formula  symmetry  system  experiment  theory  mean atomic volume [Å^3/atom]
Fe3Sc5O12  No. 157  -  -  r2SCAN  11.3
CuMgMnPtSe4  P-4m2  -  -  r2SCAN+rVV10  22.8
α-arsenic selenide  -  -  volume = 25.62 Å³/atom (diffraction)  r2SCAN+D4  26.6
Fe3Co4In  Im-3m  -  -  PBEsol  11.9
ScTe2  P-3m1  -  -  r2SCAN+rVV10  30.2
Mg2PdPt  I4/mmm  -  -  r2SCAN  15.5
LaVAl2  P63/mmc  -  -  r2SCAN  21.1
Sc3AlCrN5  P3m1  -  -  r2SCAN  10.2
CuInSnGeAs4  I-4  -  -  r2SCAN  24.9
Zn4InP5  Pm  -  -  r2SCAN+rVV10  19.8
m-Nb12O29  -  -  volume = 13.96 Å³/atom (diffraction)  r2SCAN  14.1
PtSi2P4  Pna21  -  -  r2SCAN+rVV10  16.0
ZnPtS2  No. 115  -  -  r2SCAN+rVV10  18.8
NbSn  C2/m  no spin  -  r2SCAN  21.6
Ga8C  P21/c  -  -  r2SCAN  18.9
YMgFe2  No. 99  -  -  r2SCAN  20.3